Crystal	Space group	System	experiment	Method	Remark	Result
rhombohedral Ag3CuBr8	R-3m	-	-	PET-MAD-S 1.6 (machine-learned potential)	-	ΔE_f -0.4 eV/atom
CdO	Fm-3m	+2% biaxial strain in the (001) plane	unstrained CdO (Fm-3m): smallest direct gap = 2.28 eV (100 K, thermoreflectance)	HSE06	doubtful	calculated minimum direct band gap 2.109 eV